Hf2CuGa (space group Fm-3m) by r²SCAN+D3(BJ)+SOC => ΔEf -0.31 eV/atom
MgCdTeS (space group Cm) by r2SCAN meta-GGA => ΔEf -0.97 eV/atom
La₂Sb (space group Pnma) by WC (remark: doubtful: it includes the strain energy of another functional's geometry) => ΔEf -0.84 eV/atom; vs lab value: La2Sb (I4/mmm): formation enthalpy -293.8 kJ/mol (300 K, direct-reaction isoperibol calorimetry)
CrRh (space group P4/mmm) by MACE-MPA-0 (machine-learned potential) => ΔEf -0.05 eV/atom
perovskite YGaO₃ by SCAN (remark: doubtful: it includes the strain energy of another functional's geometry) => ΔEf -3.07 eV/atom
TaWReS₆ (space group Cm) by vdW-DF2 => ΔEf -0.90 eV/atom
Ba₂AuN (space group R-3m) by r²SCAN+D4 => ΔEf -0.69 eV/atom
Ti₂W₂CN (space group I-4m2) by r2SCAN meta-GGA => ΔEf -0.63 eV/atom
Ba2PtAl (space group R3m) by HSE06 hybrid DFT (remark: doubtful: it includes the strain energy of another functional's geometry) => ΔEf -0.67 eV/atom
TaSn3S2Se6 (space group P2/m) by PET-MAD-S 1.6 (machine-learned potential) (remark: doubtful: it includes the strain energy of another functional's geometry) => ΔEf -0.54 eV/atom
Rh₂Al₅ (space group P6₃/mmc) by MACE-MPA-0 (machine-learned potential) => ΔEf -0.72 eV/atom
Ni₃InAl₂ (space group P4/mmm) by HSE06 hybrid DFT (remark: doubtful: it includes the strain energy of another functional's geometry) => ΔEf -0.55 eV/atom
Cd4SeS2Te (space group Cm) by LAK (remark: doubtful: it includes the strain energy of another functional's geometry) => ΔEf -0.79 eV/atom
HfZr₂ZnP (space group Cmc2₁) by PET-OMAD-S (machine-learned potential) => ΔEf -0.69 eV/atom
BiAlTe₃ (space group P2₁/m) by HSE06 hybrid DFT (remark: doubtful: it includes the strain energy of another functional's geometry) => ΔEf -0.34 eV/atom
HfCoAl₂ (space group Cmcm) by mBEEF (remark: doubtful: it includes the strain energy of another functional's geometry) => ΔEf -0.56 eV/atom
La₃IrSn₃Ge₂ (space group P-62m) by r2SCAN meta-GGA => ΔEf -0.78 eV/atom
Cd4Sn2SeS7 (space group Pm) by r2SCAN meta-GGA => ΔEf -0.63 eV/atom
CsI₂ (space group C2/m) by r²SCAN+D3(BJ)-ATM+SOC => ΔEf -1.44 eV/atom
La₃FeAu (space group C2/m) by WC (remark: doubtful: it includes the strain energy of another functional's geometry) => ΔEf -0.19 eV/atom
ScNbC₂ (space group P6₃/mmc) by BLYP (remark: doubtful: it includes the strain energy of another functional's geometry) => ΔEf -0.71 eV/atom
Sc₃As₂ (space group Pnma) by MACE-MPA-0 (machine-learned potential) => ΔEf -1.17 eV/atom
rhombohedral BaBiO3 (space group R-3) by rSCAN (remark: doubtful: it includes the strain energy of another functional's geometry) => ΔEf -2.05 eV/atom
TaMo₂B₂ (space group P4/mbm) by DFT-LDA (remark: doubtful: it includes the strain energy of another functional's geometry) => ΔEf -0.49 eV/atom